DFT results

We ran DFT-r2SCAN on tetragonal intermetallic Zr4TiMg5 [P4/mmm] and found that its DOS within ~0.2 eV of E_F is 0.604 states/eV per atom. We ran MACE-MPA-0 (machine-learned potential) on trigonal tantalum nickel silicide (Ta2Ni12Si7) [P-3] (remark: without LO-TO splitting) and found that its highest Γ-point phonon frequency is 389 1/cm. We ran DFT-r2SCAN on rhombohedral cobalt tin hydride (CoSnH6) [R-3] and found that its bulk elastic modulus is 41 GPa. When hexagonal manganese cobalt nitride (Mn2CoN) [P-6m2] is calculated with BLYP, the magnetization M is 0.5 μB/atom. We ran HSE06+D3(BJ) on CBr2Se4 [Pna21] (at 1.5 GPa) and found that its calculated smallest direct gap is 2.160 eV. We ran DFT (LDA) on cinnabar (mercury(II) sulfide) (ε_biax = +0.75% in the (11-20) plane) and found that its total energy per atom referenced to zero strain is 0.761 meV/atom and its ⟨σ_∥⟩ (tension positive) is 0.752 GPa. When trigonal HfTaSe3Te [P3m1] is calculated with vdW-DF, the volume per atom is 27 Å3/atom. When monoclinic zirconium vanadium carbide (Zr5VC6) [C2/m] (ε_biax = -0.75% in the (001) plane) is calculated with DFT-r2SCAN, the DOS within ~0.4 eV of E_F is 0.258 states/eV per atom, the total energy per atom referenced to zero strain is 2.353 meV/atom and the ⟨σ_∥⟩ (tension positive) is -4.049 GPa. When Ta2Re4Mo [C2/m] is calculated with r2SCAN-L, the enthalpy of formation is -0.1 eV/atom. When TlSeO2F [P21/m] is calculated with mBJ, the calculated smallest direct gap is 3.478 eV. When CaFePdGe2 [I-4m2] is calculated with DFT-r2SCAN (remark: not the ground state), the ρ_calc is 6.357 g/cm3, the mean NN distance is 2.628 Å, the a-axis length is 4.179 Å, the c is 10.40 Å and the average nearest-neighbor distance at the 4-coordinate Fe site is 2.482 Å. We ran MACE-MPA-0 (machine-learned potential) on RuCo2Ni2Si10 [R3m] and found that its volume per atom is 14 Å3/atom. When C7H13ClN2O5 [P21/c] (+1.2% shear strain between [001] and [010]) is calculated with HSE06+D3(BJ) (remark: doubtful: the cell isn't fully relaxed), the calculated electronic band gap is 6.4 eV. When B20 manganese silicide [P2_13] is calculated with DFT-PBEsol, the bulk elastic modulus is 220 GPa. Measurements on it find a bulk modulus of 164 GPa. We ran optB86b-vdW on monoclinic SiMnSe4 [C2/m] and found that its DOS within ~0.2 eV of E_F is 0.250 states/eV per atom, its spin polarisation near the Fermi level is -11.38 % and its maximum local spin moment is 2.871 μB. When trigonal titanium ruthenium molybdenum nitride (TiRu2MoN4) [P-3m1] (pressure: 6 GPa) is calculated with mBEEF, the volume per atom is 10 Å3/atom. When monoclinic intermetallic Ta5Ni [C2/m] is calculated with EAM (force field) (remark: without LO-TO splitting), the highest Γ-point phonon frequency is 192 1/cm. When Sc3C2 [R-3m] (at 5 GPa) is calculated with DFT-r2SCAN, the DOS within ~0.2 eV of E_F is 0.311 states/eV per atom. We ran BEEF-vdW on orthorhombic In5AlAs3Sb3 [Amm2] and found that its calculated electronic band gap is 0.0 eV. When rhombohedral gold copper bromide (AuCuBr6) [R-3] is calculated with B3PW91 (remark: doubtful), the calculated electronic band gap is 0.8 eV. We ran SevenNet-0 (machine-learned potential) on Li2CdSnS4 [I-42m] (remark: without LO-TO splitting) and found that its highest Γ-point phonon frequency is 319 1/cm. We ran DFT-r2SCAN on triclinic B5P2AsSb2 [P1] (ordered P1 structure with 56% unlike-atom pairs) and found that its enthalpy of formation is 0.0 eV/atom. We ran SevenNet-0 (machine-learned potential) on orthorhombic intermetallic Nb3MoAl4 [Fmm2] and found that its volume per atom is 17 Å3/atom. When monoclinic potassium sodium gold arsenide (K3NaAu2As2) [Pm] is calculated with DFT-r2SCAN, the hole eff. mass (directional harmonic avg.) is 1.193 m_0. We ran DFT-HSE06 on χ-WCo3 (ε_biax = -1.2% in the (0001) plane) (remark: doubtful) and found that its volume per atom is 11 Å3/atom. In the lab, unstrained WCo3 (P63/mmc) shows a volume of 11.69 Å³/atom (diffraction). We ran DFT-r2SCAN on tetragonal iron palladium antimonide (FePd5Sb) [P4/mmm] (-2.25% strain applied along the [110] axis) and found that its DOS within ~0.4 eV of E_F is 0.388 states/eV per atom and its maximum local spin moment is 3.555 μB. When Ni2RhAl4 [R-3m] is calculated with PET-OMat-S (machine-learned potential), the enthalpy of formation is -0.7 eV/atom. When orthorhombic Pb3SeTe2 [Cmmm] (pressure: 6 GPa) is calculated with PET-OMat-S (machine-learned potential), the volume per atom is 27 Å3/atom. When rhombohedral intermetallic Ca2Rh3Zn [R-3m] is calculated with DFT-r2SCAN (remark: doubtful: it includes the strain energy of another functional's geometry), the enthalpy of formation is -0.5 eV/atom. We ran DFT-HSE06 on monoclinic lithium bismuth oxide (Li5BiO5) [C2/m] and found that its electron band mass is 0.55 m_0. We ran DFT (LDA) on monoclinic ZrVSi2O7 [C2] (FM) (remark: doubtful: it includes the strain energy of another functional's geometry) and found that its enthalpy of formation is -3.0 eV/atom. When trigonal rubidium lithium chromium oxide (RbLiCrO4) [P31c] is calculated with DFT-HSE06, the volume per atom is 17 Å3/atom. In the lab, RbLiCrO4 (P63) shows a volume of 16.89 Å³/atom (diffraction).